At the rVV10 level, Zr substituting for La in LaPd2Ge2 [I4/mmm] (1 in 5) (remark: doubtful: it includes the strain energy of another functional's geometry) shows a ΔE_sub of 1.8 eV.

According to r2SCAN, Mn2AlSb [P21] has a DOS within ~0.2 eV of EF of 0.570 states/eV per atom, a spin polarisation near the Fermi level of -23.99 % and a maximum spin magnetic moment on a single atom of 2.964 Bohr magnetons.

According to GW (G0W0 from PBEsol), CuAu-ordered In₀.₅Ga₀.₅P has a theoretical bandgap of 1.6 eV. Measurements on In0.5Ga0.5P (alloy, F-43m) find a band gap of 1.98 eV.

At the r2SCAN level, a F dopant on an O site (F_O) (3-fold site) in ordered Sn₀.₅Si₀.₅O₂ [#65] (1-in-16 replacement) (remark: doubtful: it includes the strain energy of another functional's geometry) shows a ΔE_sub of 1.9 eV.

According to PBE, the (11-20) surface of θ-TaN [P-6m2] (5.9 Å film) has a DOS within ~0.2 eV of EF of 0.562 states/eV per atom.

According to SevenNet-l3i5 (machine-learned potential), C5 Si6 Sn1 [#157] has a vt (polycrystal) of 4.307 km s⁻¹ and a θD^el of 606.1 K.

According to PBE+D3(BJ), a sheet of rhombohedral BiI3 [R-3] (2 layers) has an electron affinity χ of 3.9 eV.

At the PBEsol level, Cs1 Ge1 I3 [#160] shows an atomic volume of 41 Å3/atom. Experiment gives Cs1 Ge1 I3 (R3m) a volume of 42.79 Å³/atom (293 K, diffraction).

At the PBE level, Li2Pt [P6/mmm] (remark: doubtful: it includes the strain energy of another functional's geometry) shows a formation enthalpy of -0.5 eV/atom.

According to HSE06@PBE, the (110) facet of Cs2 F6 Si1 [#225] (t_film = 12.5 Å) has a theoretical bandgap of 8.5 eV.

At the EAM (force field) level, the (11-20) surface of PdNi [R-3m] (4.0 Å film) shows a specific surface energy of 1.8 J m⁻².

At the PBE level, K2 La2 O12 Sn1 Zr3 [#107] shows a ρ_calc of 5.495 g/cm³, a ⟨dNN⟩ of 2.224 Å, a unit-cell parameter a of 5.842 Å, a unit-cell edge length c of 16.65 Å, an avg. distance from Sn to its 6 NNs of 2.072 Å and an avg. distance from Zr to its 6 NNs of 2.089 Å.

According to PBE, Al1 Ge1 La1 [#109] (remark: doubtful) has a DOS within ~0.2 eV of EF of 0.129 states/eV per atom.

According to PBE, In1 O3 Sc1 [#155] has an atomic volume of 13 Å3/atom.

At the vdW-DF2 level, the (001) surface of Ta2VC3 [Immm] (18.6 Å film) (remark: doubtful: it includes the strain energy of another functional's geometry) shows a specific surface energy of 2.9 J m⁻².

According to HSE06@PBE, the (110) facet of B2 CsBr (t_film = 12.0 Å) has a theoretical bandgap of 5.0 eV. As measured, bulk CsBr (CsCl type, Pm-3m) has a band gap of 7.3 eV (mostly low-temperature values).

At the LAK level, a Ba dopant on a K site (Ba_K) (6-fold site) in Br2 K2 O1 Rb2 [#44] (doped with 25% barium) (remark: doubtful) shows a net magnetic moment of the simulation cell (spin only) of 0.043 Bohr magnetons and a maximum spin magnetic moment on a single atom of 0.002 Bohr magnetons.

At the HSE06 level, a neutral Se vacancy defect (v_Se) in a sheet of Bi1 Sb1 Se1 Te2 (35-atom supercell) (remark: doubtful) shows an ionization potential (IP) of 4.9 eV.

At the PBE+D3(BJ) level, the (101̄0) facet of ordered Ge₀.₇₅Sn₀.₂₅ [#164] (hydrogen-terminated film, 3.6 Å thick) (remark: doubtful: it includes the strain energy of another functional's geometry) shows a surface energy γ relative to the bulk crystal and gas-phase H₂ of 0.451 J m⁻².

At the PBE level, a Mo dopant on a Mn site (Mo_Mn) in L10 MnGa (6.25% Mo doping, +1.5% biaxial strain in the (001) plane) shows a DOS within ~0.4 eV of EF of 0.537 states/eV per atom, a spin polarisation near the Fermi level of -26.60 %, a net magnetic moment of the simulation cell (spin only) of 38.46 Bohr magnetons and a maximum spin magnetic moment on a single atom of 2.627 Bohr magnetons.

At the HSE06@PBE level, the (010) facet of Ge2 N2 O1 [#36] (t_film = 5.8 Å) shows an ionization potential (IP) of 7.3 eV.

According to PBE+D3(BJ), the (0001) facet of In3 Sr1 [#194] (t_film = 10.0 Å) (remark: doubtful: it includes the strain energy of another functional's geometry) has a specific surface energy of 0.8 J m⁻².

According to LDA, ordered W₀.₅Mo₀.₅S₂ [#8] has a theoretical min. direct gap of 1.554 eV. When W0.5Mo0.5S2 (alloy, P63/mmc) is measured, the smallest direct gap is 1.92 eV (80 K, reflectance).

According to PET-MAD-S 1.6 (machine-learned potential), the (001) facet of Pb1 S4 W1 [#88] (t_film = 11.6 Å) has a specific surface energy of 0.1 J m⁻².

According to MACE-MPA-0 (machine-learned potential), Ge1 Mg1 O3 [#12] has a formation enthalpy of -2.3 eV/atom. Experiment gives Ge1 Mg1 O3 (phase not stated) a formation enthalpy of -1208.3 kJ/mol (298 K).

According to LDA, Hf1 S1 Se1 [#156] has a formation enthalpy of -1.5 eV/atom.

At the PBE level, the (110) facet of Cs2 Ni3 Se4 [#69] (t_film = 5.4 Å) shows a ⟨dNN⟩ of 2.565 Å, a z_max − z_min of the slab's atomic positions of 5.453 Å and a smallest interatomic separation of 2.194 Å.

At the PBE level, Pb1 S1 [#139] (biaxially strained by -0.5% in the (001) plane) shows a unit-cell parameter a of 4.228 Å and a unit-cell edge length c of 6.016 Å.

According to PBE, the (100) facet of Ca1 O2 Pb1 [#51] (t_film = 7.4 Å) has an electron affinity χ of 1.8 eV.

According to r2SCAN, the (001) facet of fcc Al (t_film = 22.1 Å) has a specific surface energy of 1.1 J m⁻². In experiments on Al (Fm-3m), the mean surface energy is 1.14 J/m² (at 23-32% of melting temperature, possibly oxidized surface, void annealing).

According to PBE, Al1 C2 V1 [#156] (remark: without LO-TO splitting) has a maximum zone-center phonon frequency (no LO-TO splitting) of 775 cm-1.

According to PBEsol, Ca2 Hf1 O6 Sn1 [#87] has a unit-cell parameter a of 5.587 Å, a unit-cell edge length c of 8.107 Å, a ρ_calc of 6.212 g/cm³, a ⟨dNN⟩ of 2.126 Å and an avg. distance from Ca to its 8 NNs of 2.628 Å.